First-principles data

BiTe (bismuth monotelluride) (space group Fm3̄m) was studied in r2SCAN+SOC, where its mean density of states in a window of roughly ±0.2 eV centred on E_F equals 0.472 states/eV per atom and its Fermi-surface average of v_F equals 10.90 10⁵ m/s.
PtAu (space group Pmmn) was studied in r2SCAN+SOC, where its mean density of states in a window of roughly ±0.2 eV centred on E_F equals 0.751 states/eV per atom and its Fermi-surface average of v_F equals 3.928 10⁵ m/s.
PdNaCsH₂ (space group I4mm) (+1.5% (001) biaxial strain, out-of-plane dimension fixed) was studied in PBEsol, where its calculated minimum direct band gap equals 0.918 eV.
Within r2SCAN, IrKS₂ (space group P3̄m1) is found to have an electron band mass of 0.45 mₑ.
Sr2CaBN3 (space group P4/mmm) was studied in HSE06, where its enthalpy of formation equals -0.99 eV/atom.
Within TM, AlGaNP (space group R3m) is found to have a V/N of 15.4 Å³/atom.
Within HSE06, RbMgAuSe2 (space group P2/c) is found to have a calculated minimum direct band gap of 3.035 eV.
V₄SiSe₈ (space group F4̄3m) was studied in HSE06, where its largest on-site spin moment equals 1.327 μ_B.
In₃AsSb₂ (space group I4̄m2) was studied in PBEsol, where its lowest optical phonon frequency at Γ (imaginary shown as negative) equals 36.39 1/cm, its κ_l,avg (300 K) equals 8.860 W/m·K, its lattice thermal conductivity perpendicular to the c axis at 300 K equals 9.405 W/m·K, its c-axis lattice thermal conductivity at 300 K equals 7.771 W/m·K and its mean κ_lat of the monoisotopic crystal at T = 300 K equals 8.890 W/m·K.
CoV₂ (space group I4/mcm) was studied in PET-OMat-S (machine-learned potential), where its V/N equals 12.7 Å³/atom.
Al₃CuLa₂ (space group Cm) was studied in PBEsol (remark: doubtful), where its e-ph coupling constant equals 0.252 and its electronic mean free path at T = 300 K equals 8.629 nm.
TlLi₂AsBr₆ (space group R3̄) was studied in r2SCAN, where its electron band mass equals 0.66 mₑ.
α-IrV was studied in PET-OMAD-S (machine-learned potential), where its V/N equals 13.4 Å³/atom. Experimentally, it has a volume of 13.67 Å³/atom (diffraction).
Within TPSS, PtTe2 (space group P-3m1) is found to have a mean density of states in a window of roughly ±0.2 eV centred on E_F of 0.421 states/eV per atom and a Fermi-surface average of v_F of 5.443 10⁵ m/s.
Within r2SCAN, CoFe₂ (space group P3̄m1) (+1.5% (0001) biaxial strain) is found to have a cell parameter a of 4.069 Å, a length of lattice vector c of 4.890 Å, a mass per unit volume of 8.082 g cm⁻³, a mean nearest-neighbour (NN) spacing of 2.445 Å, a shortest Fe–neighbor distance in the first coordination shell of 2.444 Å and a longest Fe bond length in the first coordination shell of 2.489 Å.
Within SG4, HfCu2 (space group P6/mmm) is found to have a lowest optical phonon frequency at Γ (imaginary shown as negative) of 115.7 1/cm.
AlInGa2As3Sb (space group Amm2) was studied in HISS+SOC, where its V/N equals 25.3 Å³/atom.
BiAu₄Ca₄Sb₃ (space group P4̄3m) was studied in PBEsol, where its bulk modulus K equals 64 GPa.
Within WC, ZrZn₂N₂ (space group P3̄m1) (constrained to the Mg₂ZrN₂ lattice) is found to have a mean density of states in a window of roughly ±0.2 eV centred on E_F of 0.108 states/eV per atom.
GaIr₂YCa (space group Imm2) was studied in r2SCAN, where its longest Ir bond length in the first coordination shell equals 3.110 Å.
Within TPSS, InBi₃O (space group Pm3̄m) is found to have a calculated band gap of 0.00 eV.
Ca₂Ta₂O₇ (calcium pyrotantalate) (space group Fd3̄m) (under an applied pressure of 7.5 GPa) was studied in LAK, where its V/N equals 12.6 Å³/atom. When Ca2Ta2O7 (Fd-3m) at ambient pressure is measured, the volume is 12.67 Å³/atom (diffraction).
Ru₂Si₃ (ruthenium sesquisilicide) (space group P6₃/mmc) was studied in PET-OMat-S (machine-learned potential) (remark: without LO-TO splitting), where its top zone-centre optical mode equals 373 1/cm.
Within r2SCANh, TaAu₃Se₂Te₂ (space group Cmm2) (constrained to the Ag₃TaSe₂Te₂ lattice) is found to have a calculated minimum direct band gap of 1.997 eV.